## AuIrS2 (R-3m, #166), +1% strain applied along the [0001] axis
HSE06 results
cell parameter a: 3.578 Å
cell length c: 20.88 Å
D_calc: 9.758 g/cm^3
⟨dNN⟩: 2.332 Å
shortest bond length from Au to its first coordination sphere: 2.319 Å
first-shell Au bond distance (max.): 2.319 Å

## Be2KLiP2 (C2/m, #12)
PET-OMAD-S+D3(BJ) (machine-learned potential) results
Γ-point frequency of the computational cell's topmost phonon branch: 684.4 cm⁻¹

## F2H4P2Sn (C2/m, #12), (001) in-plane biaxial strain of -3%
LDA results
calculated VBM–CBM gap: 1.1 eV

## BaLi2Sb2Sr (P-3m1, #164)
r²SCAN results
electron effective mass: 0.40 m0

## AuCuRb2Se2 (C2/m, #12), +2% strain applied along the [001] axis
r2SCAN+D3(BJ)-ATM+SOC results
elastic strain energy: 1.682 meV/atom
σ (uniaxial, tension positive): 0.783 GPa

## Ag4Ru (R-3m, #166)
HSE06 results
density of states N(E) averaged over approximately EF ± 0.2 eV: 0.345 states/eV per atom
spin polarisation near the Fermi level: -16.23 %
max. atomic spin moment ms: 1.504 Bohr magnetons

## CaNbNO2 (P4mm)
TASK results
remark: doubtful
electron effective mass: 0.69 m0

## AuMoTa2 (Fm-3m, #225)
HSE06 results
frequency of the lowest Γ-point optical mode (negative values denote imaginary frequencies): 118.2 cm⁻¹

## BaYBS4 (C2/m), on the lattice of BaBiBS4
r²SCAN results
⟨dNN⟩: 2.261 Å
average distance from the Y site to its 3 nearest neighbors: 2.772 Å

## ilmenite-type MgO3Ti, -4.5% strain applied along the [0001] axis
MS1 results
elastic strain energy: 16.84 meV/atom
σ (uniaxial, tension positive): -11.38 GPa

## Pb3Mg2S5 (R-3m)
PET-OMAD-S (machine-learned potential) results
volume: 22 A^3/atom

## Au4Bi4SiSn (Pm, #6), (001) in-plane biaxial strain of +1.5%
PET-MAD-S 1.6 (machine-learned potential) results
volume: 26 A^3/atom

## Co4PdPt3 (I4/mmm, #139)
PBEsol results
frequency of the lowest Γ-point optical mode (negative values denote imaginary frequencies): 21.16 cm⁻¹

## InGaAl3N5 (R3m), +1.5% biaxial strain in the (0001) plane
HSE06 results
calculated smallest valence-to-conduction band gap at the same k-point: 2.489 eV

## As2BaCdSr (Cmc21, #36), (001) in-plane biaxial strain of -1%
r²SCAN results
frequency of the lowest Γ-point optical mode (negative values denote imaginary frequencies): 61.93 cm⁻¹

## L12 TiAl3 (Pm-3m), +1% biaxial strain in the (001) plane
HSE06 results
density of states N(E) averaged over approximately EF ± 0.2 eV: 0.499 states/eV per atom
mean Fermi speed: 5.794 10⁵ m/s
elastic strain energy: 1.952 meV/atom
average in-plane stress (σxx + σyy)/2 (tensile > 0): 2.135 GPa

## CsKSe4TaTl (I222, #23)
PBEsol results
Γ-point frequency of the computational cell's topmost phonon branch: 272.5 cm⁻¹
excess enthalpy over a mechanical mixture of I-42m K2TlTaSe4 and I-42m Cs2TlTaSe4: 3.052 meV/atom

## HfSiGe2O8 (P2/m)
PET-OMat-S (machine-learned potential) results
Hill shear modulus: 128.2 GPa
VRH-averaged elastic modulus E: 321.9 GPa
Hill-averaged Poisson ratio: 0.256
speed of sound (longitudinal, polycrystalline): 7.678 km s⁻¹
transverse wave speed cT in a polycrystalline solid: 4.400 km s⁻¹
θD from the mean sound velocity: 674.9 K

## O2Si (P-3m1, #164)
B3PW91 results
calculated smallest valence-to-conduction band gap at the same k-point: 9.012 eV
lab value: O2Si (P42/mnm): optical gap = 8.75 eV (single crystal, 290 K, optical absorption threshold)

## Al2In2P3Sb (R3m, #160), (11-20) in-plane biaxial strain of +1%
HSE06 results
calculated smallest valence-to-conduction band gap at the same k-point: 1.008 eV
elastic strain energy: 2.218 meV/atom
average in-plane stress (σxx + σyy)/2 (tensile > 0): 1.402 GPa

## L12 CrNi3 (Pm-3m, #221), -1% strain applied along the [001] axis
SevenNet-l3i5 (machine-learned potential) results
elastic strain energy: 0.530 meV/atom
σ (uniaxial, tension positive): -1.522 GPa

## Al3AsBi3In (Amm2, #38), constrained to the InAl3AsSb3 lattice
mBJ results
calculated VBM–CBM gap: 0.4 eV

## CMo2N2Zr (Imm2, #44)
r²SCAN results
ΔHf: -0.7 eV/atom

## chi-Co3W, -3% strain applied along the [0001] axis
LDA results
density of states N(E) averaged over approximately EF ± 0.2 eV: 1.002 states/eV per atom
max. atomic spin moment ms: 0.000 Bohr magnetons

## MAX-phase CGaZr2
optB88-vdW results
density of states N(E) averaged over approximately EF ± 0.2 eV: 0.381 states/eV per atom

## Mo2Te8TiV (Pmm2, #25)
rVV10 results
frequency of the lowest Γ-point optical mode (negative values denote imaginary frequencies): 20.98 cm⁻¹

## C3MoNbW (Cm, #8)
PBEsol results
bulk modulus: 350 GPa

## CrHf5 (P4/mmm, #123)
r2SCAN+rVV10 results
ΔHf: 0.1 eV/atom

## InPt4Sr (F-43m, #216)
PET-OMat-S (machine-learned potential) results
volume: 19 A^3/atom

## YWN3 (R3c), -3% uniaxial strain along [11-20]
PET-OMat-S+D3(BJ) (machine-learned potential) results
elastic strain energy: 7.161 meV/atom
σ (uniaxial, tension positive): -6.480 GPa

## Hf4AuGaN2 (P-6m2)
HSE06 results
density of states N(E) averaged over approximately EF ± 0.2 eV: 0.280 states/eV per atom

## C3GeSi4 (P-43m, #215)
r²SCAN results
remark: metallic, and in good metals electrons carry most of the heat; the lattice part leaves out scattering by electrons, so may be too high
orientation-averaged phonon thermal conductivity at room temperature: 70.16 W/(m·K)
lattice thermal conductivity (κxx + κyy + κzz)/3 at room temperature with one isotope per element: 82.81 W/(m·K)